DFT results

Na5Co2S4Br (I4mm) by HSE06 hybrid DFT → net magnetization 0.00 μB per atom
VGaF3 (Pm-3m), biaxially strained by -2% in the (001) plane by HSE06 hybrid DFT → net magnetization 0.00 μB per atom
Eu2Co3RuSi4 (C222), uniaxial strain ∥ [010]: +2% by r2SCAN meta-GGA → net magnetization 1.37 μB per atom
UPd2Si2 (I4/mmm), biaxially strained by +2.4% in the (001) plane by DFT (PBEsol) → net magnetization 0.00 μB per atom
Co2O (Pnnm) by MS0 (remark: doubtful: the cell isn't fully relaxed) → net magnetization 1.40 μB per atom
FeCo3Pd (P-1), uniaxial strain ∥ [010]: +0.5% by r2SCAN meta-GGA → net magnetization 1.73 μB per atom
MnCo2Al2Ga2 (P4mm) by DFT (PBEsol) → net magnetization 0.23 μB per atom
corundum-type V2O3 (R-3c) by r2SCAN-L → net magnetization 0.80 μB per atom
Tm2PdPtSb2 (P-4m2) by r2SCAN meta-GGA → net magnetization 0.59 μB per atom
NaTbO2 (Imma) by TASK → net magnetization 1.50 μB per atom
Tl2FeSe2 (Ibam) by HSE06 hybrid DFT (remark: not the ground state) → net magnetization 0.80 μB per atom
Sr3Cr2N8 (R-3m), using the Sr3Cr2O8 cell parameters by DFT (PBEsol) → net magnetization 0.39 μB per atom
CoIrAl (F-43m), ↑↑↓ by v2-sregTM → net magnetization 0.24 μB per atom
NpC6 (P4/mmm) by HSE06 hybrid DFT (remark: not the ground state) → net magnetization 0.00 μB per atom
Ti2Co4GaAl (P4/mmm) by r2SCAN meta-GGA → net magnetization 0.25 μB per atom
CuFeBi (P4/nmm) by PBEsol+SOC → net magnetization 0.81 μB per atom
Sc3Fe2Mn6Ni (R-3m) by DFT (PBEsol) → net magnetization 0.40 μB per atom
L12 FePd3, uniaxial strain ∥ [110]: -2.4% by PBEsol+SOC → net magnetization 1.07 μB per atom; vs observed: unstrained FePd3 (Pm-3m): saturation moment per atom 1.09 μB (experimental moment per formula unit)
Fe3Pt (P2/m), using the Fe3Ni cell parameters by rev-vdW-DF2 → net magnetization 1.88 μB per atom; vs observed: unstrained Fe0.75Pt0.25 (Pm-3m): saturation moment per atom 2.15 μB
WV2S2Se4 (P3m1), spins alternating (11-20) planes by rev-vdW-DF2 → net magnetization 0.00 μB per atom
BaNiO3 (Pm-3m) by DFT (PBEsol) → net magnetization 0.27 μB per atom
Sr2Ag2CoO2Se2 (I4/mmm) by DFT-LDA → net magnetization 0.26 μB per atom
Sc2CrNi9 (P4/mmm), +1.5% uniaxial strain along [001] by DFT (PBEsol) → net magnetization 0.07 μB per atom
Ba3HfMn2O9 (P3m1) by TASK → net magnetization 0.00 μB per atom